## MgGe2O5 (Cmcm)
r²SCAN results
remark: without LO-TO splitting
highest optical phonon frequency at Γ: 867 cm^-1

## B2 CoFe (Pm-3m)
PBEsol results
remark: without LO-TO splitting
highest optical phonon frequency at Γ: 258 cm^-1

## SrCaNCl (P-6m2)
PBEsol results
remark: without LO-TO splitting
highest optical phonon frequency at Γ: 480 cm^-1

## La6InPb3 (Pmm2)
r²SCAN results
remark: doubtful: it relaxed to a cell whose proportions differ from the given one's by over 8%; without LO-TO splitting
highest optical phonon frequency at Γ: 134 cm^-1

## PbCd2S3 (Imm2)
r²SCAN results
remark: without LO-TO splitting
highest optical phonon frequency at Γ: 286 cm^-1

## Si2CGe (P-4m2)
r²SCAN results
remark: without LO-TO splitting
highest optical phonon frequency at Γ: 662 cm^-1

## MnSiO3 (R-3)
rigid-ion Morse (force field) results
remark: without LO-TO splitting
highest optical phonon frequency at Γ: 903 cm^-1

## In2BP3 (I-4m2), -1.5% uniaxial strain along [001]
r²SCAN results
remark: without LO-TO splitting
highest optical phonon frequency at Γ: 614 cm^-1

## ordered Hg₀.₅Mg₀.₅Se₀.₇₅Te₀.₂₅ (No. 115)
LDA results
remark: without LO-TO splitting
highest optical phonon frequency at Γ: 292 cm^-1

## CsKPdCl₄ (No. 47), -1.5% biaxial strain in the (001) plane
r²SCAN results
remark: without LO-TO splitting
highest optical phonon frequency at Γ: 322 cm^-1

## β-Sn (I41/amd), +1.5% uniaxial strain along [100], other dimensions held
PBEsol results
remark: without LO-TO splitting
highest optical phonon frequency at Γ: 128 cm^-1
measured: unstrained Sn (beta-Sn, body-centred tetragonal, I41/amd): highest zone-centre phonon = 125.1 cm⁻¹ (300 K, Raman scattering)

## Ca2SrWO6 (C2/m)
r²SCAN results
remark: without LO-TO splitting
highest optical phonon frequency at Γ: 810 cm^-1

## La₂TiNbGe₂ (No. 115), +1% biaxial strain in the (001) plane
HSE06 results
remark: without LO-TO splitting
highest optical phonon frequency at Γ: 257 cm^-1

## AgRhF₄ (No. 65)
rVV10 results
remark: without LO-TO splitting
highest optical phonon frequency at Γ: 491 cm^-1

## B2 CoGa, at 6 GPa
r²SCAN results
remark: without LO-TO splitting
highest optical phonon frequency at Γ: 260 cm^-1

## RuAu (No. 129), on the lattice of NiAu
PET-OMat-S (machine-learned potential) results
remark: without LO-TO splitting
highest optical phonon frequency at Γ: 290 cm^-1